DFT results

- ZrPtSe2Te2 in P-3m1, neutral Pt vacancy, 24-atom cell: r²SCAN+rVV10 N(E) within ~0.4 eV of E_F 0.344 states/eV per atom
- AlPt3 in P4/mbm, copper incorporated on the platinum sublattice (site 2 of 3), 1 in 24: DFT-r2SCAN N(E) within ~0.4 eV of E_F 0.466 states/eV per atom
- Heusler AlHfNi2: DFT-r2SCAN N(E) within ~0.4 eV of E_F 0.643 states/eV per atom
- NbRh in P4/mmm, tantalum incorporated on the niobium sublattice, 1 in 16: mBEEF N(E) within ~0.4 eV of E_F 0.833 states/eV per atom
- N5Nb2Zr3 in C2/m: LDA (VWN) N(E) within ~0.4 eV of E_F 0.338 states/eV per atom
- CrMo2N4Nb in P3m1, fluorine incorporated on the nitrogen sublattice (next to 6 Mo), 1 in 16: MS0 N(E) within ~0.4 eV of E_F 0.534 states/eV per atom
- Pd3Sb2S2 in I213, neutral Sb vacancy, 28-atom cell: rSCAN N(E) within ~0.4 eV of E_F 0.290 states/eV per atom
- AgPt6Sn in P4/mmm: mBEEF N(E) within ~0.4 eV of E_F 0.820 states/eV per atom
- Al6PdSr2Zn in R-3, silicon incorporated on the aluminum sublattice, 1 in 24: AM05 N(E) within ~0.4 eV of E_F 0.312 states/eV per atom
- WAl5 in P6322, Hg substituting for Al (site 1 of 3), 1 in 30: DFT-PBEsol N(E) within ~0.4 eV of E_F 0.219 states/eV per atom
- Ti2Hf2MoC5 in R-3m, neutral C vacancy (next to 3 Hf and 3 Mo), 40-atom cell: r²SCAN+SOC N(E) within ~0.4 eV of E_F 0.226 states/eV per atom
- IrCu2Al3 in P4/mmm: rVV10 N(E) within ~0.4 eV of E_F 0.321 states/eV per atom
- Cu9Pd2Rh in P4/mmm, zinc incorporated on the palladium sublattice, 1 in 8: DFT-PBEsol N(E) within ~0.4 eV of E_F 0.578 states/eV per atom
- Ga7Ir2Sc in Fmmm: DFT-r2SCAN N(E) within ~0.4 eV of E_F 0.401 states/eV per atom
- Ca3Ga4Pt4 in I-42m, neutral vacant calcium site (site 2 of 2), 33-atom cell: DFT-HSE06 N(E) within ~0.4 eV of E_F 0.326 states/eV per atom
- BaNPt in P4_2/mmc, neutral vacant nitrogen site, 24-atom cell: MGGAC N(E) within ~0.4 eV of E_F 0.362 states/eV per atom
- As4Ca2Ni3Pd in P-4m2, gold incorporated on the palladium sublattice, 1 in 4: DFT-r2SCAN N(E) within ~0.4 eV of E_F 0.507 states/eV per atom
- PtTa4 in P-1: rev-vdW-DF2 N(E) within ~0.4 eV of E_F 0.773 states/eV per atom
- AuCu4Hf in F-43m, neutral vacant gold site, 24-atom cell: optB86b-vdW N(E) within ~0.4 eV of E_F 0.457 states/eV per atom
- HPd3Tl in Pm-3m: rMS-RPBEl (remark: doubtful: the average over energy may be far from the value at the Fermi level itself, and can even change the other way) N(E) within ~0.4 eV of E_F 0.176 states/eV per atom
- AgAu2Sn in P4/mmm, palladium incorporated on the silver sublattice, 1 in 8: TM N(E) within ~0.4 eV of E_F 0.308 states/eV per atom
- Ag10Au2AlSn3 in Pmm2, close pair: DFT-r2SCAN N(E) within ~0.4 eV of E_F 0.269 states/eV per atom, E_int of the pair (< 0 for attraction) 0.111 eV
- Au2Nb3 in I4/mmm, silver incorporated on the gold sublattice, 1 in 10: rev-vdW-DF2 N(E) within ~0.4 eV of E_F 0.668 states/eV per atom
- AuCuSi2Y2 in P-6m2: sX-LDA N(E) within ~0.4 eV of E_F 0.381 states/eV per atom
- N4Ta2TiZr in Pmm2, molybdenum incorporated on the titanium sublattice, 1 in 4: DFT-HSE06 N(E) within ~0.4 eV of E_F 0.243 states/eV per atom
- Mo5B2P in Fmmm, Se substituting for P, 1 in 4: DFT (LDA) N(E) within ~0.4 eV of E_F 0.657 states/eV per atom
- AlInScY in P4mm, mercury incorporated on the indium sublattice, 1 in 8: DFT-HSE06 N(E) within ~0.4 eV of E_F 0.445 states/eV per atom
- L10 CoPt in P4/mmm: DFT-HSE06 N(E) within ~0.4 eV of E_F 0.368 states/eV per atom, spin polarisation near the Fermi level -39.05 %, highest spin magnetic moment among all atomic sites 2.454 μB; vs measured: ordered moment = 1.7 μB (for Co, on a powder)
- Al2C5Si2Zr2 in R-3m, neutral aluminum-on-zirconium antisite defect, 33-atom cell: DFT-r2SCAN N(E) within ~0.4 eV of E_F 0.100 states/eV per atom
- FeO8RuSr4 in Cmmm, neutral vacant oxygen site (next to 1 Fe), 28-atom cell: AM05+U N(E) within ~0.4 eV of E_F 0.264 states/eV per atom, spin polarisation near the Fermi level -78.09 %, cell spin magnetic moment 14 μB, highest spin magnetic moment among all atomic sites 4.172 μB
- Mn5Si3-type pentatitanium trisilicide, silver incorporated on the titanium sublattice (8-fold site), 1 in 30: DFT (LDA) N(E) within ~0.4 eV of E_F 0.760 states/eV per atom
- C6Hf4MoNb in Amm2: DFT-HSE06 N(E) within ~0.4 eV of E_F 0.351 states/eV per atom